Simulation summary

PBE+D3(BJ) predicts that orthorhombic La₃Pb₇ in #65 (remark: doubtful: it includes the strain energy of another functional's geometry) has a formation energy of -0.5 eV/atom.
PBE gives rhombohedral MgGeN₂ in #160 (at 5 GPa) (remark: without LO-TO splitting) a highest zone-center phonon of 819 cm-1.
optB88-vdW gives tetragonal LaH₂F in #123 a hole mass (harmonic mean over directions) of 0.710 m_e.
PET-OMAD-S (machine-learned potential) gives monoclinic TiPtPd₂Si₄ in #6 a volume of 15 Å³/atom.
PBEsol gives tetragonal TlAlF₄ in #140 a volume of 14 Å³/atom. In the lab, it shows a volume of 14.11 Å³/atom (diffraction).
PBE+D3(BJ) predicts that WSSe in P-3m1 (+0.75% uniaxial strain along [11-20]) has a mean transverse strain of -0.130 %.
PBEsol gives rock-salt BaSe in #225 (at 1 GPa) (remark: without LO-TO splitting) a highest zone-center phonon of 115 cm-1. In experiments on BaSe (Fm-3m) at ambient pressure, the highest zone-centre phonon is 100 cm⁻¹ (infrared reflection TO mode).
LAK gives orthorhombic LiZr₂NiIn in #65 (+1% biaxial strain in the (001) plane) a volume of 19 Å³/atom.